DFT results

Formula  Space group  Case  Theory  Remark  Result  lab value
SrRh₂B₂N  No. 139  at 10 GPa  DFT (r2SCAN)  -  lattice parameter along the a axis 3.786 angstrom; c-axis length 10.01 angstrom; ρ 7.618 g/cm3; average nearest-neighbor distance 1.883 angstrom; shortest center-to-vertex distance in the Rh coordination polyhedron 2.180 angstrom; longest Rh–neighbour distance in the first coordination sphere 2.180 angstrom  -
Cu₂NiSiO₄  No. 10  -  hybrid DFT (HSE06)  -  lattice parameter along the a axis 5.111 angstrom; length of lattice vector b 2.816 angstrom; c-axis length 5.908 angstrom; ρ 5.727 g/cm3; average nearest-neighbor distance 1.831 angstrom; β angle of the conventional unit cell 108.6 degrees  -
AlB₅P₅As  No. 6  +1% uniaxial strain along [010]  DFT (r2SCAN)  -  lattice parameter along the a axis 5.831 angstrom; length of lattice vector b 3.356 angstrom; c-axis length 8.256 angstrom; ρ 3.195 g/cm3; average nearest-neighbor distance 2.018 angstrom; shortest center-to-vertex distance in the P coordination polyhedron 1.966 angstrom  -
Nb₃W₂Mo₂  No. 166  -  DFT (r2SCAN)  -  lattice parameter along the a axis 4.540 angstrom; c-axis length 19.48 angstrom; ρ 12.01 g/cm3; average nearest-neighbor distance 2.757 angstrom  -
CuMnAs  No. 129  -  DFT (PBEsol)  not the ground state  lattice parameter along the a axis 3.539 angstrom; c-axis length 6.378 angstrom; ρ 8.042 g/cm3; average nearest-neighbor distance 2.415 angstrom; shortest center-to-vertex distance in the Cu coordination polyhedron 2.502 angstrom; longest Cu–neighbour distance in the first coordination sphere 2.507 angstrom  CuMnAs (P4/nmm): a = 3.82, c = 6.318 Å (film, X-ray diffraction)
Ni₂Co₃Pd  No. 187  -0.5% biaxial strain in the (11-20) plane  DFT (r2SCAN)  -  lattice parameter along the a axis 2.541 angstrom; c-axis length 12.22 angstrom; ρ 9.692 g/cm3; average nearest-neighbor distance 2.462 angstrom; shortest center-to-vertex distance in the Co coordination polyhedron 2.446 angstrom; longest Co–neighbour distance in the first coordination sphere 2.640 angstrom  -
Ti₂WAl  No. 225  -  DFT (r2SCAN)  -  lattice parameter along the a axis 6.337 angstrom; ρ 8.001 g/cm3; average nearest-neighbor distance 2.744 angstrom  -
BeZn3Te4  P-43m  +1.5% biaxial strain in the (111) plane  DFT (r2SCAN)  -  lattice parameter along the a axis 6.045 angstrom; ρ 5.380 g/cm3; average nearest-neighbor distance 2.554 angstrom; shortest center-to-vertex distance in the Zn coordination polyhedron 2.641 angstrom; longest Zn–neighbour distance in the first coordination sphere 2.663 angstrom; relative change in the (111) interplanar spacing -0.791 %  -
ZrTe₂  No. 166  -0.5% biaxial strain in the (0001) plane  r²SCAN+D3(BJ)  -  lattice parameter along the a axis 3.966 angstrom; c-axis length 20.96 angstrom; ρ 6.046 g/cm3; average nearest-neighbor distance 2.900 angstrom; shortest center-to-vertex distance in the Zr coordination polyhedron 2.900 angstrom; longest Zr–neighbour distance in the first coordination sphere 2.900 angstrom  unstrained ZrTe2 (P-3m1): density = 6.38 g/cm³
In2NP  P3m1  -  DFT (r2SCAN)  -  lattice parameter along the a axis 3.852 angstrom; c-axis length 12.64 angstrom; ρ 5.613 g/cm3; average nearest-neighbor distance 2.293 angstrom  -
Ti₃Mn  No. 71  at 4.5 GPa  DFT (r2SCAN)  -  lattice parameter along the a axis 3.019 angstrom; length of lattice vector b 4.391 angstrom; c-axis length 8.871 angstrom; ρ 5.606 g/cm3; average nearest-neighbor distance 2.487 angstrom; shortest center-to-vertex distance in the Ti coordination polyhedron 2.428 angstrom  -
Ir3In2Al  P4/mmm  -  DFT (r2SCAN)  -  lattice parameter along the a axis 3.018 angstrom; c-axis length 10.31 angstrom; ρ 14.74 g/cm3; average nearest-neighbor distance 2.698 angstrom; shortest center-to-vertex distance in the Al coordination polyhedron 2.598 angstrom; longest Al–neighbour distance in the first coordination sphere 2.598 angstrom  -